Simulation summary

compound  symmetry  system  observed  functional  remark  result
K3BaPt8  R3m  (10-11) surface  -  r²SCAN  -  surface energy 1.11 J/m²
NiSnO3  R-3  -  -  HSE06  -  magnetic moment 0.00 μB per atom
Ca2Fe2O7  Fd-3m  -  -  r2SCAN+U  -  shear modulus 84 GPa; Young's modulus 211 GPa
zinc beryllium oxide Zn2BeO3  Imm2, orthorhombic  -  -  r²SCAN  or more  electrons' least distance to the next band, among the states near their edge 5.00 eV; electrons' distance to the next band at their edge 5.00 eV
chalcopyrite copper aluminium disulphide  -  (1 1 0) facet  -  the study of adsorption in HSE06+D4 (starting from r2SCAN's structures)  -  adsorption energy of H by HSE06+D4 0.86 eV
spinel magnesium ferrite  -  (3 3 1) facet  -  r²SCAN  may be polar  surface energy 1.44 J/m²
anti-ThCr2Si2-type Ce2BiO2  I4/mmm  -  -  r2SCAN+rVV10  -  density 8.06 g/cm³; energy above competing phases -55 meV/atom; cohesive energy 6.28 eV/atom; states at Fermi level 0.47 per eV per atom
silicon(IV) oxide (SiO2)  Ibam, orthorhombic  Si-site Al  -  the study of a defect (r2SCAN, against HSE06's band edges, with one trapped carrier's self-interaction removed)  -  defect's formation energy in mid-gap, under the growth that favours it 0.39 eV; defect's formation energy in mid-gap on its cheapest site, under the growth that favours it 0.39 eV
intermetallic CeNi2Al3  P6/mmm, hexagonal  -  -  r²SCAN  -  largest atomic moment 0.58 μB; magnetisation 0.00 T; size of the spin polarisation at Fermi level 0.00 %; lead of parallel spins over the best other order -15 meV per magnetic atom
praseodymium manganese germanide PrMn2Ge2  I4/mmm, tetragonal  -  ordered moment = 3.23 μB (for Mn, 10 K, neutron diffraction), saturation moment per atom = 0.78 μB (ThCr2Si2 type, powder, 4.2 K, at 20 kOe, Faraday method)  r²SCAN  4f moments left out  largest atomic moment 3.67 μB; magnetisation 0.00 T; size of the spin polarisation at Fermi level 0.00 %; lead of parallel spins over the best other order -81 meV per magnetic atom
zirconium titanium vanadium carbide ZrTi2VC4  Cmmm, orthorhombic  -  -  r²SCAN  -  calculated band gap 0.00 eV
SrLaMgRuO6  P21  -  -  r²SCAN  -  density 6.07 g/cm³; energy above competing phases -26 meV/atom; cohesive energy 5.77 eV/atom
GdPt3  Pm-3m  (111) surface  -  r²SCAN  -  adsorption energy of CO by r2SCAN -2.148 eV
lanthanum germanide La4Ge7  C2221, orthorhombic  -  -  r²SCAN  -  bulk modulus 68 GPa
double perovskite NaLaMgTeO6  -  -  -  r²SCAN  -  depth of the self-trapped hole's level 2.30 eV; hole self-trapping energy 0.834 eV
orthorhombic perovskite calcium iridate  -  (0 0 1) facet  -  r²SCAN  -  surface energy 1.50 J/m²